DFT results

Compound  Symmetry  Case  Method  Volume [A^3/atom]  experimental value
hexagonal ZrTiTe2  P-6m2  3 + 3 superlattice  r²SCAN  22.8  -
FrCsPtH2  I4mm  3 + 3 superlattice  PBEsol  25.4  -
tetragonal Ba4PbP  P4/mmm  -  r²SCAN  43.7  -
NbSeS  P3m1  3 + 3 superlattice  rVV10  21.3  -
TiPdAu  Cmmm  1 + 1 superlattice  optPBE-vdW  16.5  -
CaCuSb  F-43m  -  PBEsol  22.2  CaCuSb (P63/mmc): volume 23.29 Å³/atom (diffraction)
orthorhombic CrMnP2  Pmn21  -  SevenNet-0 (machine-learned potential)  12.0  -
orthorhombic Tl2Al2P2SbAs  Pmm2  1 + 1 superlattice  r²SCAN  26.7  -